First-principles data

ScVAl2Sb2 in F222, #22 / r2SCAN / calculated band gap Eg: 0.0 eV
GaTe, sheet, two layers, parallel, Te over Ga / PBE+D3(BJ) / calculated band gap Eg: 0.9 eV
Mn2FePdNi4 in P-4m2, #115, 1 + 1 superlattice / revPBE / calculated band gap Eg: 0.0 eV
CsLaHfZrO6 in Cm, #8, 1 + 1 superlattice / PBE / calculated band gap Eg: 3.1 eV
hexagonal Na3P in P63/mmc / HSE06+D3(BJ) / calculated band gap Eg: 1.1 eV
SnS2, free-standing 2D crystal / HSE06 / calculated band gap Eg: 2.4 eV
WMoS4 in P-6m2 / GW (G0W0@PBE) / calculated band gap Eg: 1.3 eV [experimental value: WMoS4 (alloy, P63/mmc): band gap 1.4 eV (photoluminescence at ambient conditions)]
ordered Hf0.5Zr0.5O2 in I-4m2, #119, 1 + 1 superlattice / HSE06@PBE / calculated band gap Eg: 6.0 eV
WSeTe, sheet, two layers, parallel, Te over W / r2SCAN / calculated band gap Eg: 0.8 eV
NaAgIn2Se4 in I-4, 1 + 1 superlattice / PBEsol / calculated band gap Eg: 0.6 eV
CrPI, sheet, two layers, turned 180°, P over Cr / rSCAN / calculated band gap Eg: 0.0 eV
LaScO3 in P63/mmc, #194 / HSE06 / calculated band gap Eg: 4.9 eV [experimental value: LaScO3 (Pnma): band gap 6.0 eV (onset of optical conductivity)]
BaSrHfZrO6 in P4mm, #99, 1 + 1 superlattice / HSE06@PBE / calculated band gap Eg: 5.3 eV
SrPdPt in Imma, #74, 1 + 1 superlattice / r2SCAN / calculated band gap Eg: 0.0 eV
MoTe2, sheet / HSE06@PBE (remark: doubtful: the step to a band edge, which was taken from another method's bands, may not hold here) / calculated band gap Eg: 1.6 eV
CdAg in P-6m2, #187, 1 + 1 superlattice / r2SCAN+D3(BJ) / calculated band gap Eg: 0.0 eV [experimental value: CdAg (Pm-3m): band gap 0 eV (metallic, no gap)]
TaTiNb2Re4 in P21/m, #11, 2 + 2 superlattice / PBEsol / calculated band gap Eg: 0.0 eV
HfNb2TiSi8 in Amm2, #38 / PBE / calculated band gap Eg: 0.0 eV
zinc-blende AlP in F-43m / B3PW91 / calculated band gap Eg: 2.9 eV [experimental value: band gap 2.42 eV (cubic)]
TiO2 (anatase) / LDA+U / calculated band gap Eg: 2.3 eV [experimental value: band gap 3.2 eV (anatase, bulk)]
Zn2SSe in P3m1 / r2SCAN+D3(BJ) / calculated band gap Eg: 2.1 eV
Hf2CN in P-6m2, #187 / PBE / calculated band gap Eg: 0.0 eV
ordered Al0.5Ga0.5N in P3m1, #156, 1 + 1 superlattice / PBEsol / calculated band gap Eg: 2.7 eV
TaAsP in P2/m, #10, 1 + 1 superlattice / HSE06 (remark: doubtful: the step to a band edge, which was taken from another method's bands, may not hold here) / calculated band gap Eg: 0.0 eV